When Cd3S2Se (P3m1) (uniaxial strain ∥ [0001]: +2%, transverse dimensions constant) is calculated with DFT (PBEsol), the theoretical lowest direct bandgap is 0.464 eV. Experimentally, Ta2O5 (Amm2) has a band gap of 4.0 eV (powder, diffuse reflectance). When tantala (Pmm2) is calculated with DFT (PBEsol), the theoretical lowest direct bandgap is 2.644 eV. When Na2HCl (R-3m) (ε_biax = -0.5% in the (10-10) plane) is calculated with HSE06@PBE, the theoretical lowest direct bandgap is 5.100 eV. We ran GW (G0W0@PBE) on wolframite-type scandium tantalate and found that its theoretical lowest direct bandgap is 5.710 eV. When ordered Ge0.5Si0.5O2 (C2) (ε_biax = +0.8% in the (001) plane) is calculated with DFT-LDA, the theoretical lowest direct bandgap is 4.399 eV. We ran GLLB-SC on ordered Zr0.75Ti0.25O2 (C222) and found that its theoretical lowest direct bandgap is 5.496 eV. We ran r2SCAN+D3(BJ) on In4Al3GaS12 (R3) and found that its theoretical lowest direct bandgap is 1.899 eV. Experiment gives unstrained LaAlO3 (perovskite, R-3c) a band gap of 5.6 eV. We ran HSE06@PBE on rhombohedral LaAlO3 (R-3c) (+1% biaxial strain in the (11-20) plane) and found that its theoretical lowest direct bandgap is 5.450 eV. We ran hybrid DFT (HSE06) on a 2D form of GeBiSbTe4 (in-plane uniaxial ε = +2%, ⊥ shortest lattice translation) and found that its theoretical lowest direct bandgap is 0.699 eV. We ran WC on In2GaAlS5O (Cm) and found that its theoretical lowest direct bandgap is 0.706 eV. We ran HSE06@PBE on lithium bismuthide (P63/mmc) (uniaxial strain ∥ [11-20]: +2.4%, transverse dimensions constant) and found that its theoretical lowest direct bandgap is 1.446 eV. As measured, unstrained BaSe3 (P-421m) has a smallest direct gap of 1.7 eV (powder, optical absorption edge). We ran GLLB-SC on barium triselenide (P-421m) (uniaxially strained by -3% along [100]) and found that its theoretical lowest direct bandgap is 1.794 eV. We ran HSEsol on ordered Hf0.75Ti0.25O2 (Amm2) (constrained to the Hf3ZrO8 lattice) and found that its theoretical lowest direct bandgap is 4.262 eV. When ordered AlSe0.75S0.25 (P3m1) is calculated with PBE0@PBE, the theoretical lowest direct bandgap is 3.691 eV. When ScZnAlC2 (P-4m2) (under 3 GPa) is calculated with DFT (PBEsol), the theoretical lowest direct bandgap is 0.488 eV. When RbInS2 (I4/mcm) is calculated with DFT (PBEsol), the theoretical lowest direct bandgap is 2.152 eV. As measured, Si3N4 (cubic spinel, Fd-3m) has a band gap of 4.8 eV (powder, soft X-ray absorption and emission spectroscopy). We ran hybrid DFT (HSE06) on willemite-II silicon nitride and found that its theoretical lowest direct bandgap is 5.723 eV. When CaSrZr2O6 (P4/mmm) (under 10 GPa) is calculated with DFT (PBEsol), the theoretical lowest direct bandgap is 3.564 eV. We ran hybrid DFT (HSE06) on NaCu3O2 (R-3m) (under 5 GPa) and found that its theoretical lowest direct bandgap is 2.822 eV. When GeSiN2O (Cm) (ε_biax = -0.5% in the (001) plane) is calculated with HSE03, the theoretical lowest direct bandgap is 5.125 eV. We ran DFT (PBEsol) on SnSi3O8 (C2/m) (on the lattice of GeSi3O8) and found that its theoretical lowest direct bandgap is 4.348 eV. We ran HSE06@PBE on barium aluminum tantalate (P4/mmm) (+2% (100) biaxial strain, out-of-plane dimension fixed) and found that its theoretical lowest direct bandgap is 3.254 eV. We ran DFT (PBEsol) on α-cesium lead trichloride and found that its theoretical lowest direct bandgap is 1.763 eV. We ran r2SCAN+D3(BJ) on InGa5Se6 (Cm) and found that its theoretical lowest direct bandgap is 1.260 eV. When a 2D form of TiSnS4 (constrained to the ZrSnS4 lattice) is calculated with optB88-vdW, the theoretical lowest direct bandgap is 0.539 eV. We ran HSEsol on bismuth trichloride (Pm-3m) (+2% (001) biaxial strain, out-of-plane dimension fixed) and found that its theoretical lowest direct bandgap is 1.633 eV. When InAlSb2 (P3m1) is calculated with hybrid DFT (HSE06), the theoretical lowest direct bandgap is 1.181 eV. When Zn3InAlO6 (R3m) (-1% uniaxial strain along [0001]) is calculated with DFT (r2SCAN), the theoretical lowest direct bandgap is 1.911 eV. We ran HSEsol on SrPbTi2O6 (Pmm2) (sheared by +3% between the [001] and [100] axes) and found that its theoretical lowest direct bandgap is 3.552 eV. When ordered Ga0.5Al0.5N (P3m1) (ε_biax = +0.5% in the (0001) plane) is calculated with HSE06@PBE, the theoretical lowest direct bandgap is 4.160 eV. We ran mBJ on SnCdO2 (P4mm) and found that its theoretical lowest direct bandgap is 1.772 eV. We ran LAK on GaAl2As3 (P3m1) (constrained to the GaAl2P3 lattice) and found that its theoretical lowest direct bandgap is 2.565 eV.